{"formula": "Pd1 Pt1 S2 Se2", "case": "sheet, uniaxially strained by +1.5% along a shortest lattice vector", "xc": "PBE", "calculated lowest direct bandgap [eV]": 1.355}
{"formula": "Y4Sc2InGaN8", "sg": "Pm", "xc": "PBE", "ρ [g cm⁻³]": 5.876, "mean NN distance [Å]": 2.314, "lattice parameter a [Å]": 5.812, "unit-cell parameter b [Å]": 3.362, "c-axis length [Å]": 10.91, "angle β between the conventional lattice vectors a and c [deg]": 100.4}
{"formula": "face-centered cubic Rh", "xc": "PBEsol", "(ρλ)_avg over directions [10⁻¹⁶ Ω m²]": 3.218, "expt.": "Rh (Fm-3m): product of resistivity and mean free path 4.5 10⁻¹⁶ Ω m² (film, by Fuchs' model, Fuchs-Sondheimer fit of resistivity against thickness)"}
{"formula": "Al1 Ga1 In2 O6", "sg": "R3, No. 146", "case": "+1.2% strain applied along the [1-100] axis", "xc": "MACE-MPA-0 (machine-learned potential)", "energy difference ΔE with respect to the unstrained lattice [meV atom⁻¹]": 1.137, "uniaxial stress (+ tensile, − compressive) [GPa]": 2.747}
{"formula": "Sn2S3Se", "sg": "P3m1", "case": "-1.5% biaxial strain in the (11-20) plane", "xc": "PBE+D3(BJ)", "strain perpendicular to the (11-20) plane [%]": 0.599}
{"formula": "Ba1 O9 Sr2 Zr3", "sg": "P-3m1, No. 164", "xc": "PBE", "ρ [g cm⁻³]": 5.491, "mean NN distance [Å]": 2.256, "lattice parameter a [Å]": 5.928, "c-axis length [Å]": 7.257, "average distance from the Zr site to its 6 nearest neighbors [Å]": 2.096}
{"formula": "Li1 Sn1 Sr1", "sg": "P6₃/mmc, No. 194", "case": "+1.5% biaxial strain parallel to (0001)", "xc": "PBEsol", "strain perpendicular to the (0001) plane [%]": -0.786}
{"formula": "C3 Hf4 N5 Zr4", "sg": "Cm, No. 8", "case": "sheared by +3.6% between the [100] and [010] axes", "xc": "PBEsol", "calculated band-gap energy [eV]": 0.00}
{"formula": "Se3 Zr1", "case": "sheet, isotropic in-plane strain of +0.8%", "xc": "PBEsol", "E_vac − E_VBM [eV]": 5.28}
{"formula": "Se2 W1", "case": "sheet", "xc": "PBE+SOC", "E_vac − E_VBM [eV]": 4.84}
{"formula": "Co1 F9 K1 Zn3", "sg": "Cc, No. 9", "xc": "PBE+U", "mean atomic volume [Å3/atom]": 18.1}
{"formula": "chalcopyrite LiInSe₂", "xc": "HSE06@PBE", "calculated band-gap energy [eV]": 2.33, "expt.": "LiInSe2 (Pna21): band gap 2.85 eV"}
{"formula": "Ag1 Co1", "sg": "P-6m2, No. 187", "case": "uniaxial strain ∥ [11-20]: -3.6%, transverse dimensions constant", "xc": "SevenNet-0 (machine-learned potential)", "energy difference ΔE with respect to the unstrained lattice [meV atom⁻¹]": 15.61, "uniaxial stress (+ tensile, − compressive) [GPa]": -10.42}
{"formula": "ordered Mg₀.₅Zn₀.₅O", "sg": "P3m1, No. 156", "xc": "r2SCAN+D4", "energy relative to the ordered P-3m1 structure [meV atom⁻¹]": -0.427}
{"formula": "HfTi2Si3", "sg": "Cmmm", "xc": "PBEsol", "electronic DOS in a window of about ±0.2 eV centered on the Fermi energy [states/eV per atom]": 0.523}
{"formula": "Cd1 Ge1 Na2", "sg": "F-43m, No. 216", "xc": "LDA", "remark": "doubtful", "lowest optical-branch frequency at the BZ center (negative for an imaginary mode) [cm⁻¹]": 114.2}
{"formula": "Co6 Fe1 Mn1", "sg": "P4/mmm, No. 123", "xc": "MEAM (force field)", "G_VRH [GPa]": 77.48, "E_Hill [GPa]": 205.9, "C11 [GPa]": 267.5, "C12 [GPa]": 170.3, "C13 [GPa]": 164.9, "C33 [GPa]": 266.6}
{"formula": "InAl3N2P2", "sg": "Pm", "xc": "PET-OMat-S (machine-learned potential)", "G_VRH [GPa]": 55.98, "E_Hill [GPa]": 143.2, "Poisson's ratio ν_H in the Hill approximation": 0.279, "H_V (empirical estimate) [GPa]": 8.453, "longitudinal sound velocity v_l (polycrystalline) [km/s]": 7.069, "isotropic aggregate V_S [km/s]": 3.917}
{"formula": "4H-SiC", "sg": "P6₃mc, No. 186", "case": "+1% biaxial strain parallel to (11-20)", "xc": "GFN1-xTB (tight binding)", "calculated lowest direct bandgap [eV]": 3.063, "expt.": "unstrained SiC (3C, F-43m): smallest direct gap 6.0 eV (298 K)"}
{"formula": "tetragonal BaTiO3", "sg": "P4mm", "xc": "PET-OMat-S (machine-learned potential)", "mean atomic volume [Å3/atom]": 13.5, "expt.": "volume 12.86 Å³/atom (diffraction)"}
{"formula": "Cr1 Mo2 N4 Ta1", "sg": "P3m1, No. 156", "case": "under an applied pressure of 9 GPa", "xc": "LDA", "remark": "doubtful", "electronic DOS in a window of about ±0.2 eV centered on the Fermi energy [states/eV per atom]": 0.371}
{"formula": "EuPd2Sn2", "sg": "P4/nmm", "case": "-0.75% biaxial strain in the (100) plane", "xc": "PBEsol", "magnetization M [μB per atom]": 1.38}
{"formula": "K2TaNbO6", "sg": "Fm-3m", "case": "-1.6% biaxial strain in the (001) plane", "xc": "PET-OMat-S (machine-learned potential)", "energy difference ΔE with respect to the unstrained lattice [meV atom⁻¹]": 9.607, "mean in-plane stress σ_∥ (positive = tensile) [GPa]": -7.573}
{"formula": "Al5 As2 N3", "sg": "I-4m2, No. 119", "xc": "PET-OMat-S (machine-learned potential)", "bulk modulus [GPa]": 119}
{"formula": "Ni2MnIn", "sg": "Fm-3m", "xc": "PBE", "magnetization M [μB per atom]": 1.07, "expt.": "saturation moment per atom 1.1 μB (powder, ground-state spontaneous magnetisation)"}
{"formula": "ordered Sc₀.₆In₀.₄N", "sg": "R-3m, No. 166", "case": "-2% strain applied along the [0001] axis", "xc": "PBEsol", "calculated lowest direct bandgap [eV]": 1.242}
{"formula": "Cu2 Hf1 Hg1 S4", "sg": "I-42m, No. 121", "xc": "PBE", "mean atomic volume [Å3/atom]": 21.7}
{"formula": "Mo1 S2 Se2 W1", "sg": "P-6m2, No. 187", "xc": "PET-OMat-S+D3(BJ) (machine-learned potential)", "mean atomic volume [Å3/atom]": 18.6}
{"formula": "CsCl-type AgF", "case": "+2% equibiaxial strain in (001), other strain components zero", "xc": "SCAN", "calculated band-gap energy [eV]": 0.00, "expt.": "unstrained AgF (Fm-3m): band gap 2.8 eV"}
{"formula": "Mg1 S1", "sg": "P6₃mc, No. 186", "case": "-0.75% biaxial strain parallel to (11-20)", "xc": "LDA", "mean atomic volume [Å3/atom]": 22.3, "expt.": "unstrained Mg1 S1 (Fm-3m): volume 17.61 Å³/atom (diffraction)"}
{"formula": "ordered MoS₀.₅Se₁.₅", "sg": "P3m1, No. 156", "case": "+2% biaxial strain parallel to (0001)", "xc": "r2SCAN+D3(BJ)", "hole conductivity effective mass (directional harmonic mean) [m_0]": 0.766, "energy difference ΔE with respect to the unstrained lattice [meV atom⁻¹]": 10.88, "mean in-plane stress σ_∥ (positive = tensile) [GPa]": 4.468}
{"formula": "In1 Se2 Te2 V1", "sg": "P-6m2, No. 187", "xc": "PBE+D3(BJ)", "ρ [g cm⁻³]": 6.708, "mean NN distance [Å]": 2.735, "lattice parameter a [Å]": 3.713, "c-axis length [Å]": 12.00, "average distance from the Te site to its 3 nearest neighbors [Å]": 2.717}